Calculated properties

Calculations on C49 titanium disilicide (Cmcm, No. 63) with DFT (LDA) yield a volume of 13.7 Å³ per atom. When TiSi2 (Fddd) is measured, the volume is 14.14 Å³/atom (diffraction).

Calculations on SiTeH2 (Cm) with rVV10 yield a calculated smallest direct gap of 1.866 eV.

Calculations on YGa3 (Pm-3m, No. 221) with TM yield an energy of formation of -0.61 eV per atom.

Calculations on Nb2Cr3Mo (R-3m, No. 166) with rev-vdW-DF2 yield a density of states within about 0.2 eV of the Fermi level of 1.256 states/eV per atom.